First-principles data

Task: estimate the DFT (PBEsol) result for GeC3 (space group P-4m2).
Answer: mean atomic volume 8.6 A^3/atom

Task: estimate the DFT (PBEsol) result for Zn2SeTe (space group P-6m2).
Answer: mean atomic volume 20.7 A^3/atom

Task: estimate the MACE-MPA-0 (machine-learned potential) result for Ba2YCo4O8 (space group Cmmm).
Answer: mean atomic volume 14.3 A^3/atom

Q: What does GFN1-xTB (tight binding) give for B1 titanium(IV) carbide (biaxial ε∥ = +1%, (111) plane)?
A: The mean atomic volume is 9.9 A^3/atom.
Experiment gives unstrained TiC (Fm-3m) a volume of 10.13 Å³/atom (diffraction).

Task: estimate the DFT (PBEsol) result for rock-salt germanium(II) telluride.
Answer: mean atomic volume 25.8 A^3/atom
As measured, it has a volume of 26.81 Å³/atom (diffraction).

Task: estimate the DFT (PBE) result for CdHgSeTe (space group R3m) (at p = 2 GPa).
Answer: mean atomic volume 31.7 A^3/atom

Task: estimate the PBE+D3(BJ) result for GeSn2Zn3O6 (space group Pmm2) (at p = 6 GPa).
Answer: mean atomic volume 13.1 A^3/atom

Q: What does rigid-ion Morse (force field) give for SnGeSi2O8 (space group Pm) (biaxial ε∥ = -2%, (010) plane)?
A: The mean atomic volume is 9.3 A^3/atom.

Task: estimate the r2SCAN meta-GGA result for TiSn3S8 (space group R-3m) (ε_[1-100] = +2%, uniaxial).
Answer: mean atomic volume 23.1 A^3/atom

Task: estimate the MACE-MPA-0 (machine-learned potential) result for LiCaPb2 (space group F-43m).
Answer: mean atomic volume 29.0 A^3/atom

Q: What does AM05 give for TaV3C4 (space group Pm-3m)?
A: The mean atomic volume is 9.4 A^3/atom.

Q: What does DFT-LDA give for AlCu (space group Pm-3m)?
A: The mean atomic volume is 12.5 A^3/atom.
As measured, AlCu (C2/m) has a volume of 14.03 Å³/atom (diffraction).

Q: What does PBE+D3(BJ) give for wurtzite cadmium(II) telluride (ε_[0001] = -1.5%, uniaxial)?
A: The mean atomic volume is 34.7 A^3/atom.
As measured, unstrained CdTe (F-43m) has a volume of 34.01 Å³/atom (diffraction).

Q: What does DFT (PBE) give for MoNb2N3 (space group P-3m1)?
A: The mean atomic volume is 10.6 A^3/atom.

Task: estimate the MACE-MPA-0 (machine-learned potential) result for MgMoO3 (space group Cmcm) (remark: doubtful: it relaxed to a cell whose proportions differ from the given one's by over 8%).
Answer: mean atomic volume 10.8 A^3/atom

Task: estimate the PET-OMat-S (machine-learned potential) result for Cd2Zn3S4Se (space group R3m) (-3.6% biaxial strain in the (0001) plane).
Answer: mean atomic volume 22.0 A^3/atom

Task: estimate the PET-MAD-S 1.6 (machine-learned potential) result for B11 TiCu (at p = 5 GPa).
Answer: mean atomic volume 13.6 A^3/atom
Experimentally, TiCu (P4/nmm) at ambient pressure has a volume of 14.22 Å³/atom (diffraction).

Q: What does MACE-MPA-0+D3(BJ) (machine-learned potential) give for ordered W0.5Mo0.5Se2 (space group Pmma)?
A: The mean atomic volume is 20.6 A^3/atom.

Task: estimate the r2SCAN meta-GGA result for NbCoSn half-Heusler (biaxial ε∥ = +1.5%, (001) plane).
Answer: mean atomic volume 17.8 A^3/atom
Measurements on unstrained NbCoSn (F-43m) find a volume of 17.57 Å³/atom (diffraction).

Task: estimate the vdW-DF result for silver tetraiodobismuthate (space group Imma).
Answer: mean atomic volume 43.9 A^3/atom

Task: estimate the DFT (PBE) result for L12 Ni3Pt (space group Pm-3m).
Answer: mean atomic volume 12.3 A^3/atom

Q: What does MACE-MPA-0 (machine-learned potential) give for CoNiSi4 (space group R-3m) (ε_[0001] = +3%, uniaxial)?
A: The mean atomic volume is 13.3 A^3/atom.

Q: What does MACE-MPA-0 (machine-learned potential) give for Ca3SiSe (space group P3m1)?
A: The mean atomic volume is 29.1 A^3/atom.

Task: estimate the DFT-LDA result for SiSSe (space group P3m1).
Answer: mean atomic volume 19.2 A^3/atom